Computed values

formula, space group, method, result, expt.
Pd₁₂Cu₃Ga, "P4/mmm, no. 123", r²SCAN, Pd 4d PDOS at E_F (states/eV/Pd atom) 1.14; Cu 3d PDOS at E_F (states/eV/Cu atom) 0.20; Ga 4s PDOS at E_F (states/eV/Ga atom) 0.15; Ga 4p PDOS at E_F (states/eV/Ga atom) 0.22, -
PoO₂, "Fm-3m, no. 225", r2SCAN with spin–orbit coupling, VB spin splitting 0.00 meV; valence-band spin-splitting coefficient α 0.00 eV Å; conduction-electron spin splitting 0.00 meV; k-linear conduction-band spin-splitting coefficient 0.00 eV Å, -
Pd₃PtSe₄, "P4₂/m, no. 84", r²SCAN, Fermi-level density of states 0.042 per eV per atom, -
SnP₂O₇, "P2₁/c, no. 14", r²SCAN, atomic volume 13.6 Å³ per atom, SnP2O7 (Pa-3): volume 14.04 Å³/atom (diffraction)
Ca₂FeAsO₆, "P4mm, no. 99", r2SCAN+U, magnetic moment 0.00 μ_B/atom, -
C₁₇H₁₄NOP, "P-1, no. 2", r2SCAN+rVV10, density of states effective mass for electrons 6.1 m_e; effective density of states in the conduction band at 300 K 3.8e+20 cm⁻³; energy distance from the lowest conduction band to the next 0.18 eV; valence-band hole effective mass 6.6 m_e; hole DOS effective mass 8.4 m_e; N_V (300 K) 6.1e+20 cm⁻³, -
La₆Ge₃Se₁₄, "P3, no. 143", r2SCAN+rVV10, energy offset between the first and second valence bands 0.74 eV, -
LuMnInSe₃, "Cmcm, no. 63", r2SCAN+rVV10, E_f -1.23 eV/atom, -